Computed values

crystal & symmetry & system & functional & remark & result & experimental value \\
\hline
Al2Ga2SiO8 & C2/m & - & MACE-MPA-0 (machine-learned potential) & - & lowest optical phonon at the zone centre (negative if imaginary) 110.8 cm⁻¹ & - \\
CuInGaO4 & R3m & - & PBE & - & volume 12.0 Å³ per atom & - \\
SnSi3O8 & C2/m & - & r2SCAN & - & shortest distance from Si to its first shell of neighbours 1.760 Å; longest distance from Si to its first shell of neighbours 1.876 Å & - \\
orthorhombic nickel germanide & - & - & LAK & - & density of states within about 0.2 eV of the Fermi level 0.300 states/eV per atom & - \\
Pb8S2Se3Te3 & Pm & - & PBEsol & - & volume 36.4 Å³ per atom & - \\
BiVS4 & P2/m & on the lattice of BiVSe4 & LDA & - & density of states within about 0.2 eV of the Fermi level 0.440 states/eV per atom; largest spin moment on one atom 0.100 μB; spin polarisation near the Fermi level 39.52 % & - \\
Ni8As6BiSb & Fmm2 & under uniaxial strain of +3% in the [001] direction & r2SCAN+rVV10 & - & calculated band gap 0.00 eV & - \\
SnBiSbSe4 & R3m & -1% uniaxial strain along [0001] & revTPSS & - & density of states within about 0.2 eV of the Fermi level 0.377 states/eV per atom & - \\
hafnium silicate & F-43m & (001) biaxial strain, ε = -1.5% & PET-MAD-S 1.6 (machine-learned potential) & - & volume 22.7 Å³ per atom & unstrained HfSiO4 (I41/amd): volume 10.73 Å³/atom (diffraction) \\
CdSnSe2 & P4mm & - & PBEsol & - & density of states within about 0.2 eV of the Fermi level 0.219 states/eV per atom; mean Fermi velocity 4.427 10⁵ m/s & - \\
GeSi5 & Imm2 & - & PET-OMAD-S (machine-learned potential) & - & volume 20.4 Å³ per atom & - \\
CuAu-ordered AlInAs2 & P-4m2 & (001) biaxial strain, ε = +1.2% & PBEsol & - & hole mass (harmonic mean over directions) 0.104 m_e; energy relative to the unstrained cell 1.970 meV/atom; mean in-plane stress, positive in tension 1.033 GPa & - \\
TiMoCN & R3m & - & PBEsol & - & density of states within about 0.2 eV of the Fermi level 0.389 states/eV per atom; mean Fermi velocity 5.315 10⁵ m/s & - \\
3C-silicon carbide & - & (001) biaxial strain, ε = +1% & SCAN & - & energy relative to the unstrained cell 3.044 meV/atom; mean in-plane stress, positive in tension 4.458 GPa & - \\
Si3Ge3N8 & R3 & under uniaxial strain of +3% in the [0001] direction & PBEsol & - & mean transverse strain -0.612 % & - \\
In2NP & P3m1 & - & PBEsol & without LO-TO splitting & highest zone-center phonon frequency 486 cm⁻¹ & - \\
ZrPtNiSi2 & I-4m2 & - & MACE-MPA-0 (machine-learned potential) & - & shear modulus (Hill average) 74.56 GPa; Young's modulus (Hill average) 196.3 GPa; elastic constant C11 236.0 GPa; elastic constant C12 107.9 GPa; elastic constant C13 157.0 GPa; elastic constant C33 356.0 GPa & - \\
cubic lutetium dihydride & - & (001) biaxial strain, ε = -2% & PBEsol & without LO-TO splitting & highest zone-center phonon frequency 1231 cm⁻¹ & unstrained LuH2 (Fm-3m): highest zone-centre phonon 1200 cm⁻¹ (powder, Raman spectroscopy) \\
Nb3AsP2 & Fdd2 & - & optB88-vdW & - & volume 16.9 Å³ per atom & - \\
ZrTi3Si3Ge & Pm & - & r2SCAN & - & volume 15.8 Å³ per atom & - \\
In8PAs6Sb & Pmm2 & - & PBE+D3(BJ) & doubtful: it includes the strain energy of another functional's geometry & formation energy -0.16 eV per atom & - \\
ScGe2SbTe5 & P3m1 & (0001) biaxial strain, ε = +3% & LDA & doubtful: the gap is so narrow that the bands may be inverted & mean electron effective mass 0.22 electron masses & - \\
NiHfO3 & R3c & lattice fixed to that of NiTiO3 & r2SCAN & doubtful & hole mass (harmonic mean over directions) 5.299 m_e & - \\
Hf2CN & P4/mmm & - & PBE & - & density of states within about 0.2 eV of the Fermi level 0.222 states/eV per atom; mean Fermi velocity 8.925 10⁵ m/s & - \\